TaNi6In [P4/mmm, #123]; r²SCAN; formation energy: -0.24 eV per atom
BaSrZnWO6 [I-4, #82]; HSE06; calculated least direct gap: 4.61 eV; calculated band gap with spin-orbit coupling: 4.47 eV; vs experiment: BaSrZnWO6 (Fm-3m): band gap 3.5 eV (powder, 295 K, diffuse reflectance)